Calculated properties

compound	space group	system	method	remark	result	measured
sudburyite (PdSb)	P63/mmc	(10-11) surface	r2SCAN	-	work function 4.71 eV	-
Sc4C2As	Cmcm, No. 63	-	r2SCAN	-	width of the hyperbolic range of photon energy 0.00 eV; chroma C* 1; lightness L* 69; redness a* 1; yellowness b* 0.0; share of sunlight that a flat surface absorbs 59 %	-
ScTiN2 (scandium titanium nitride)	R-3m, No. 166	elements: metals	r2SCAN	-	energy of the cheapest swap of two unlike atoms 0.25 eV	-
cubic titanium carbide	-	-	linear response in r2SCAN	-	electron-phonon coupling λ 0.21	-
Rb2HgAsBr6	Fm-3m, No. 225	-	r2SCAN+rVV10	-	density 4.63 g/cm³; energy above competing phases 76 meV/atom; cohesive energy 2.47 eV/atom; states at Fermi level 0.19 per eV per atom	-
Al3Si (aluminum silicide)	Pm-3m, No. 221	-	r2SCAN+rVV10, Reuss's bound at 300 K	-	Reuss bulk modulus at 300 K by r2SCAN 81.4 GPa	-
K2GeSi6O15	Cc, No. 9	-	r2SCAN	-	bulk modulus 51 GPa	-
manganese carbodiimide	R-3m, No. 166	-	r2SCAN	-	formation energy -0.30 eV per atom	-
Sr2CaUO6	P21/c	-	Boltzmann equation in r2SCAN	-	share of the lattice thermal conductivity that is tunnelling between modes at 300 K by the Boltzmann equation in r2SCAN 12.50 %; ratio of the best direction's lattice thermal conductivity to the worst's at 300 K by the Boltzmann equation in r2SCAN 1.18; lattice thermal conductivity in its worst direction at 300 K by the Boltzmann equation in r2SCAN 2.73 W/(m K); mean width of the phonons, as a share of their frequency, in r2SCAN at 300 K 3.4 %; mean lattice thermal conductivity at 300 K by the Boltzmann equation in r2SCAN 2.96 W/(m K)	-
Ca3Al2As4 (calcium aluminum arsenide)	C2/c, No. 15	-	r2SCAN	-	bulk modulus 55 GPa	-
Y3MoO6 (yttrium molybdenum oxide)	R-3, No. 148	-	r2SCAN+U	-	shear modulus 61 GPa; Young's modulus 162 GPa	-
GaAlO3 (gallium aluminum oxide)	R32, No. 155	-	r2SCAN	-	magnetic moment 0.00 μB per atom	-
RbRhBi3 intermetallic	I4mm, No. 107	-	r2SCAN+rVV10	-	density 9.22 g/cm³; energy above competing phases 77 meV/atom; cohesive energy 3.11 eV/atom; states at Fermi level 0.31 per eV per atom	-
12R-Rb2LiFeF6	R-3m	-	r2SCAN+U	-	formation energy -2.98 eV per atom	-
N2S3O	Cc	-	at 0 K, r2SCAN+rVV10	-	largest clamped Pockels coefficient r 9.36 pm/V; largest clamped n³r 48.3 pm/V; clamped n³r over the permittivity along the field in the best direction 13.25 pm/V	-
CoAl6 intermetallic	Cmcm, No. 63	(221) surface, no spin	PBEsol	perhaps lowered by a distortion	surface energy 1.10 J/m²	-
Hf3SnO8 (hafnium tin oxide)	P1, No. 1	-	r2SCAN, quasi-harmonic to first order	-	mean linear thermal expansion at 300 K by r2SCAN 5.3 10⁻⁶/K; mean linear thermal expansion from 300 to 1000 K by r2SCAN 6.5 10⁻⁶/K; mean Grüneisen parameter at 300 K by r2SCAN 1.25; thermal pressure coefficient at 300 K by r2SCAN 3.34 MPa/K; thermal expansion along a at 300 K by r2SCAN 3.9 10⁻⁶/K; thermal expansion along b at 300 K by r2SCAN -0.5 10⁻⁶/K	Hf3SnO8 (alloy, Pbcn): linear thermal expansion coefficient = 4 10⁻⁶/K (303 to 1073 K, approximate mean over 30 to 800 degC)
Mg2CoGa3 intermetallic	Cmcm, No. 63	-	r2SCAN	the magnetic order is undecided	magnetic moment 0.00 μB per atom	-
Ag6Zn7 intermetallic	I4/mmm, No. 139	-	PBEsol	-	density 9.38 g/cm³; energy above competing phases 10 meV/atom; states at Fermi level 0.25 per eV per atom	-
Mg3Nb2O8 (magnesium niobium oxide)	C2/m, No. 12	-	r2SCAN	-	lattice thermal conductivity along a at 300 K by the Boltzmann equation in r2SCAN 11.31 W/(m K); lattice thermal conductivity along b at 300 K by the Boltzmann equation in r2SCAN 10.85 W/(m K); lattice thermal conductivity along c at 300 K by the Boltzmann equation in r2SCAN 10.52 W/(m K); free path beyond which half of the heat is carried at 300 K by the Boltzmann equation in r2SCAN 54.4 nm; mean lattice thermal conductivity with one isotope of each element at 300 K by the Boltzmann equation in r2SCAN 10.73 W/(m K); share of the heat-carrying phonons' scattering that is by four-phonon collisions at 300 K by the Boltzmann equation in r2SCAN 2.9 %	-
In3Si23 (indium silicide)	Pm-3n, No. 223	-	r2SCAN	-	formation energy 0.13 eV per atom	-
La2Mn2Si2N	C2/m, No. 12	-	r2SCAN	-	formation energy -0.85 eV per atom	-
Zn5SeS4	I-4m2	-	G0W0 from r2SCAN (with r2SCAN's spin-orbit coupling added)	-	calculated least direct gap by G0W0 with spin-orbit coupling 3.36 eV; calculated excess of the least direct gap over the band gap by G0W0 with spin-orbit coupling 0.00 eV	-
Er4GeTe3	Cmmm, No. 65	-	r2SCAN	-	density 8.49 g/cm³; energy above competing phases 6 meV/atom; states at Fermi level 0.35 per eV per atom	-